r2SCAN predicts that BaIrB in Cmce has a calculated density of 8.74 g/cm3, a cohesive energy Ec of 5.65 eV atom⁻¹ and a total density of states (TDOS) at EF of 0.342 per eV per atom.
r2SCAN+D4 gives NbO2I2 in P-1 a mean atomic volume of 23.6 A^3/atom.
PBEsol predicts that Zr3Si2 in P4/mbm (wavelength: 633, thickness: 10) has a chroma of 4, a flat-surface absorptance averaged over the solar spectrum of 46 %, a luminous transmittance T_lum at a film thickness of 10 nm of 26 % and a width of the photon-energy range with indefinite permittivity of 0.00 eV.
r2SCAN predicts that BaAgSn3 in I4mm has a calculated density of 6.88 g/cm3, a formation energy with respect to competing phases of -18 meV atom⁻¹, a cohesive energy Ec of 3.38 eV atom⁻¹ and a total density of states (TDOS) at EF of 0.24 per eV per atom.
Boltzmann equation in PET-MAD, on a structure that the potential relaxed and DFT didn't gives TlBaI3 in Pnma (temperature: 250) a 4ph share of the total scattering rate of heat-carrying phonons at 250 K (phonon BTE with an ML potential) of 10 % and a phonon mean-free-path at a normalised accumulated thermal conductivity of 0.5 at 250 K (Peierls–Boltzmann equation, ML interatomic potential) of 5.1 nm.
HSE06 predicts that Ba2BiGaO6 in Fm-3m has a theoretical smallest direct band-gap energy Eg,dir of 0.31 eV.
HSE06 gives ZrP2O6 in R-3 a theoretical band gap of 5.79 eV.
r2SCAN predicts that K2LiCaAu in P4/nmm has a TDDFT absorption depth at 30.4 nm of 33.7 nm, a TDDFT absorption depth at 58.4 nm of 33.9 nm, a TD-DFT reflectivity R at λ = 30.4 nm of 0.40 % and a TD-DFT reflectivity R at λ = 58.4 nm of 0.60 %.
HSE06 predicts that LaZn3P3 in P6_3/mmc has a theoretical smallest direct band-gap energy Eg,dir of 1.74 eV.
r2SCAN predicts that Ba3CaMoO7 in P2_1 has a theoretical band gap of 2.49 eV.
DD-r2SCANH with spin-orbit coupling gives NaLi3Zn2Cl8 in P1 an Eg^dir − Eg (DD-r2SCANH) of 0.00 eV.
r2SCAN gives Ba3Ag2Ge2Te in R-3m a highest magnetic moment on any atom of 0.11 μB, a magnetisation μ0M of 0.03 T and a spin polarization ratio at the Fermi energy (absolute value) of 64 %.
r2SCAN+rVV10 gives delafossite CuBO2 a total magnetic moment per atom of 0.00 Bohr magnetons per atom.
r2SCAN+rVV10 gives BaSrTaSbO6 in R3 a total magnetic moment per atom of 0.00 Bohr magnetons per atom.
optB86b-vdW predicts that Li2PdPt in P-6m2 has an E_form of -0.51 eV atom⁻¹.
HSE06 predicts that LiB3 in I-4m2 has a theoretical band gap of 1.35 eV.
r2SCAN+rVV10 predicts that ZnGeI2F2 in C2 has an E_form of -1.36 eV atom⁻¹.
r2SCAN predicts that Ta2TcOs in Fm-3m has a calculated density of 16.98 g/cm3, a formation energy with respect to competing phases of 11 meV atom⁻¹, a cohesive energy Ec of 8.06 eV atom⁻¹ and a total density of states (TDOS) at EF of 0.52 per eV per atom.
r2SCAN+rVV10 gives KIrTe2 in P-3m1 a total magnetic moment per atom of 0.00 Bohr magnetons per atom.
r2SCAN predicts that CaMgNi4 in F-43m has a flat-surface absorptance averaged over the solar spectrum of 35 %, a plasmonic FOM (−Re ε/Im ε) at 555 nm of 0.61, a reflectance at 555 nm of 62 %, a T_vis (daylight, 10 nm thick film) of 30 %, a reflectance difference between polarizations at 555 nm of 0 points and a plasma frequency anisotropy ωp,mid/ωp,max along the principal axes of 1.
HSE06 predicts that SbPO4 in Cm has a total magnetic moment per atom of 0.00 Bohr magnetons per atom.
r2SCAN predicts that SrOs4Sb12 in Im-3 has a calculated density of 9.28 g/cm3, a formation energy with respect to competing phases of -17 meV atom⁻¹, a cohesive energy Ec of 4.02 eV atom⁻¹ and a total density of states (TDOS) at EF of 0.87 per eV per atom.
G0W0 with spin-orbit coupling predicts that Ca2ScNbO6 in C2/m has a theoretical band gap of 5.20 eV.
r2SCAN, from the optical spectrum gives SrMg4 in I4/mmm an intraband plasma energy ħω_p of 6.42 eV.
PBEsol gives Ti7InH4 in P4/mmm a total magnetic moment per atom of 0.00 Bohr magnetons per atom.
PBEsol gives SrIr3B2 in P6/mmm a minimum eigenvalue of the electron-phonon resistivity tensor ρe-ph at 300 K of 12.33 uOhm cm, a ratio of the resistivity along the least conductive direction to that along the most conductive of 1.01, a phonon-limited electrical resistivity at 77 K from the Ziman formula of 1.76 uOhm cm, a relative temperature coefficient of the electron-phonon resistivity, d(ln ρ)/dT, at 300 K of 0.41 % per K, a Drude transport lifetime τtr at T = 300 K of 24.9 fs and a ħω_p (PBEsol) of 3.98 eV.
r2SCAN predicts that Sc2TcAg in P4/mmm has an E_form of -0.30 eV atom⁻¹.
r2SCAN gives PrZn2 in Imma an E_form of -0.40 eV atom⁻¹.
PBEsol gives YTe in P63/mmc a ρ(300 K) for 8 nm × 8 nm wire of 53.8 uOhm cm.
r2SCAN predicts that V5S4 in I4/m has a flat-surface absorptance averaged over the solar spectrum of 42 % and a T_vis (daylight, 200 nm thick film) of 0.0 %.
r2SCAN gives hexagonal perovskite BaNiO3 a mean atomic volume of 13.2 A^3/atom. Measurements on BaNiO3 (P63/mmc) find a volume of 13.20 Å³/atom (diffraction).
HSE06 gives VO(AsO4) in P4/n a theoretical band gap of 3.81 eV.